{"formula": "PtBa4O6", "sg": "R-3c", "xc": "r2SCAN", "bulk modulus [GPa]": 86}
{"formula": "Pd4Ca3P4", "sg": "Immm", "xc": "r2SCAN", "bulk modulus [GPa]": 103}
{"formula": "V2ZrScO6", "sg": "P1", "xc": "r2SCAN+U", "bulk modulus [GPa]": 186}
{"formula": "YZr2Ga9", "sg": "P4/mmm", "xc": "r2SCAN", "bulk modulus [GPa]": 93}
{"formula": "AlRu4Hf2Sc", "sg": "R-3m", "xc": "r2SCAN", "bulk modulus [GPa]": 195}
{"formula": "AgHfGe2", "sg": "P4/nmm", "xc": "r2SCAN", "bulk modulus [GPa]": 120}
{"formula": "PtCoMn6", "sg": "P4/mmm", "xc": "r2SCAN", "bulk modulus [GPa]": 123}
{"formula": "LaPt2Al5", "sg": "Immm", "xc": "r2SCAN", "bulk modulus [GPa]": 108}
{"formula": "Cr2NiRh", "sg": "P4/mmm", "xc": "r2SCAN", "bulk modulus [GPa]": 170}
{"formula": "AlGaZnF6", "sg": "P312", "xc": "r2SCAN", "bulk modulus [GPa]": 45}
{"formula": "V5MgO10", "sg": "P1", "xc": "r2SCAN+U", "bulk modulus [GPa]": 153}
{"formula": "GaAg2SbTe4", "sg": "Fmm2", "xc": "r2SCAN+rVV10", "bulk modulus [GPa]": 35}
{"formula": "SiSb", "sg": "C2/m", "xc": "r2SCAN+rVV10", "bulk modulus [GPa]": 28}
{"formula": "PtFe", "sg": "C2/m", "xc": "r2SCAN", "bulk modulus [GPa]": 201, "experiment": "PtFe (L1_0 tetragonal, P4/mmm): bulk modulus 231 GPa (300 K, high-pressure synchrotron powder XRD)"}
{"formula": "SrTcO3", "sg": "Pnma", "xc": "r2SCAN", "bulk modulus [GPa]": 187}
{"formula": "MoTa3", "sg": "P21/m", "xc": "r2SCAN", "bulk modulus [GPa]": 217}
{"formula": "V2Ba2OSe2F2", "sg": "I4/mmm", "xc": "r2SCAN", "bulk modulus [GPa]": 71}
{"formula": "cubic antiperovskite Mg3SbN", "xc": "r2SCAN", "bulk modulus [GPa]": 86}
{"formula": "RhCoMnSi", "sg": "F-43m", "xc": "r2SCAN", "bulk modulus [GPa]": 223}
{"formula": "AgPd2Sr2", "sg": "Immm", "xc": "r2SCAN", "bulk modulus [GPa]": 59}
{"formula": "NbSeS", "sg": "P63mc", "xc": "r2SCAN+rVV10", "bulk modulus [GPa]": 48}
{"formula": "Sn3RuCa2", "sg": "P63/mmc", "xc": "r2SCAN", "bulk modulus [GPa]": 74}
{"formula": "Ga4Sc3", "sg": "Immm", "xc": "r2SCAN", "bulk modulus [GPa]": 83}
{"formula": "Ba2La(CO3)3F", "sg": "P21/m", "xc": "r2SCAN", "bulk modulus [GPa]": 71}